Formula	Symmetry	System	Method	Remark	Volume [Å³ per atom]	experimental value
LaCoO3	R-3c	-1% biaxial strain in the (0001) plane	PET-OMat-S (machine-learned potential)	-	11.3	unstrained LaCoO3 (Pm-3m): volume 11.15 Å³/atom (diffraction)
cubic ruthenium oxide (RuO2)	#205	-	SCAN+rVV10	-	9.4	RuO2 (P42/mnm): volume 10.45 Å³/atom (diffraction)
orthorhombic magnesium cadmium mercury telluride (MgCd2Hg2Te5)	#44	+3% (001) biaxial strain	HSE06	-	35.6	-
MgHg2S3	Cc	-	PBEsol	-	24.4	-
cubic potassium mercury bromide (KHgBr3)	#221	-	optB88-vdW	-	34.6	-
monoclinic Au2CdGeSe3Te	#8	-	SOGGA	-	25.9	-
monoclinic Ga5NPAs3	#8	-	PBEsol	-	19.4	-
cubic AuSbAs	#198	-	r2SCAN	-	22.8	-
orthorhombic intermetallic Nb6MoMn	#69	-	r2SCAN	-	16.7	-
B3 HfN	-	-	MACE-MPA-0 (machine-learned potential)	-	14.3	HfN (Fm-3m): volume 11.53 Å³/atom (diffraction)
TiTaNbN3	P3m1	-	TPSS	-	10.5	-
tetragonal intermetallic FeIrPt6	#139	-	PET-OMat-S (machine-learned potential)	-	15.1	-
hexagonal rubidium yttrium thallium selenide (RbY2TlSe4)	#187	+2% (11-20) biaxial strain	PBEsol	-	29.4	-
Mg5TeSe4	Immm	-	vdW-DF-cx	-	22.1	-
HfCuIn	P-62m	+0.5% biaxial strain in the (0001) plane	r2SCAN-L	-	18.3	-
HgI	F-43m	at 0.5 GPa	LDA	-	40.7	HgI (I4/mmm) at ambient pressure: volume 35.39 Å³/atom (diffraction)
monoclinic SbB3N4	#8	-	PET-OMat-S (machine-learned potential)	-	10.1	-
orthorhombic Ag2BiAsSe4	#74	pressurized to 2 GPa	PBEsol	-	21.7	-
Cs2Au2SeS5	C2	-	BLYP	-	33.6	-
BaCu2SiSe4	I222	+1.6% uniaxial strain along [100]	HSE06	-	25.5	-
monoclinic C4H9NO4Se	#7	pressurized to 2 GPa	HSE06+D3	-	8.9	-
monoclinic Nb2V2Cr6CoNi	#10	-	PBEsol	-	12.5	-
trigonal manganese gallium silicide (Mn2Ga2Si)	#164	-	PBEsol	-	13.8	-
hexagonal barium nickel oxide (BaNiO3)	#186	-	HISS	doubtful	13.0	volume 13.20 Å³/atom (diffraction)